Relaxed structures from a DFT study of Ir on Mo's site in MoTe2 (P63/mmc)

They can include metastable forms and reference structures, such as a clean host or a free molecule. Learned potentials proposed many of the starting structures, and made any amorphous part.

A periodic cell (IrMo17Te36, charge +1), relaxed in DD-RSH-CAM:
54
Lattice="10.6266 0 0 5.3133 9.2029 0 0 0 14.1809" pbc="T T T"
Te 5.314 1.043 1.735
Te 10.634 4.22 1.688
Te 5.315 7.08 1.708
Te 8.874 7.178 1.738
Te 12.38 7.188 1.75
Te 3.531 4.082 1.779
Te 7.113 4.094 1.78
Te 1.645 1.007 1.92
Te 8.979 1.01 1.911
Mo 3.572 2.038 3.542
Mo 7.053 2.048 3.543
Ir 10.624 2.403 3.542
Mo 5.311 5.107 3.543
Mo 8.927 5.143 3.542
Mo 12.341 5.129 3.542
Mo 7.045 7.987 3.541
Mo 14.212 8.003 3.541
Mo 10.613 8.237 3.542
Te 1.647 1.006 5.165
Te 8.98 1.009 5.173
Te 5.314 1.043 5.349
Te 3.531 4.08 5.306
Te 7.114 4.093 5.305
Te 8.873 7.179 5.346
Te 12.382 7.188 5.334
Te 10.634 4.221 5.397
Te 5.315 7.08 5.375
Te 3.536 2.035 8.855
Te 7.086 2.035 8.855
Te 10.625 2.039 8.859
Te 5.312 5.098 8.861
Te 8.853 5.107 8.86
Te 12.399 5.108 8.859
Te 7.082 8.176 8.858
Te 10.626 8.178 8.861
Te 14.171 8.174 8.859
Mo 1.772 1.021 10.633
Mo 5.317 1.025 10.631
Mo 8.86 1.021 10.632
Mo 3.544 4.082 10.632
Mo 7.09 4.081 10.632
Mo 10.631 4.089 10.631
Mo 5.319 7.153 10.632
Mo 8.858 7.158 10.632
Mo 12.404 7.158 10.632
Te 3.538 2.036 12.408
Te 7.086 2.035 12.409
Te 10.625 2.04 12.405
Te 5.312 5.098 12.402
Te 8.853 5.106 12.402
Te 12.398 5.107 12.404
Te 7.082 8.175 12.406
Te 10.627 8.177 12.402
Te 14.171 8.173 12.405
